Calculated properties

HSE06+D3 run on HgCdGeS4 in I-4 finished: volume = 24.0 Å³/atom
r²SCAN run on AsN50Ta29 in No. 8 finished: bulk modulus = 252 GPa
HSE06 run on InGa2Hf3Se9 in P-31m finished: calculated least direct gap = 1.56 eV, calculated band gap with spin-orbit coupling = 0.95 eV
HSE06 run on Al2FrSbTe2 in No. 115 finished: calculated band gap = 1.64 eV
r²SCAN run on AlCoSi in No. 216 finished: density = 4.68 g/cm³, energy above competing phases = 105 meV/atom, cohesive energy = 4.65 eV/atom, states at Fermi level = 0.62 per eV per atom
r²SCAN run on Ba2CaNb2O12SrZr2 in No. 148 finished: density = 5.56 g/cm³, cohesive energy = 6.55 eV/atom
r²SCAN+rVV10 run on Sc5C2N2 in R-3m, no spin finished: density = 3.64 g/cm³, cohesive energy = 6.44 eV/atom, states at Fermi level = 0.166 per eV per atom
r²SCAN run on C2Cr2Mn in No. 63 finished: calculated band gap = 0.00 eV
r²SCAN run on GeSi7Y8 in No. 5 finished: density = 4.66 g/cm³, energy above competing phases = 2 meV/atom, cohesive energy = 5.25 eV/atom, states at Fermi level = 0.45 per eV per atom
LDA run on Ag2NiZn5 in No. 38 finished: volume = 13.4 Å³/atom
r²SCAN+rVV10 run on Ba6NbO18Ru4Tl in No. 164 finished: shear modulus = 44 GPa, Young's modulus = 110 GPa
r²SCAN+rVV10 run on Au3Cu2K in No. 191, (11-21) face finished: surface energy = 1.05 J/m2
r²SCAN run on scheelite-type GeHfO4, (001) face finished: surface energy = 1.19 J/m2
r²SCAN+rVV10 run on Li3SiTe3 in No. 162 finished: formation energy = -0.68 eV/atom
HSE06 run on TeO3 in Fd-3m finished: calculated band gap = 2.25 eV [experimental value: TeO3 (VF3-type rhombohedral (phase I, beta-TeO3), R-3c): band gap = 3.25 eV (powder)]
r²SCAN run on As6Ca5Sn2 in No. 12 finished: volume = 28.2 Å³/atom
r²SCAN run on LiRuAlSi in F-43m finished: density = 5.32 g/cm³, cohesive energy = 4.47 eV/atom, states at Fermi level = 0.607 per eV per atom
HSE06+D3 run on F5Mo2O4Rb in No. 44 finished: formation energy = -2.38 eV/atom
r²SCAN+rVV10 run on GeTe4Zn2 in No. 164 finished: shear modulus = 5 GPa, Young's modulus = 14 GPa
r²SCAN+D4 run on SbO2(OH) in P-1 finished: density = 5.00 g/cm³, energy above competing phases = 37 meV/atom
r²SCAN run on LiAlSn2F12 in P-31c finished: magnetic moment = 0.00 μB/atom
r²SCAN+U run on La4O9Zn3 in No. 62 finished: shear modulus = 50 GPa, Young's modulus = 130 GPa
r²SCAN run on C18CuK17N18O18 in No. 5 finished: magnetic moment = 0.00 μB/atom
r²SCAN run on Hf2TiO6 in P42/mnm finished: shear modulus = 112 GPa, Young's modulus = 289 GPa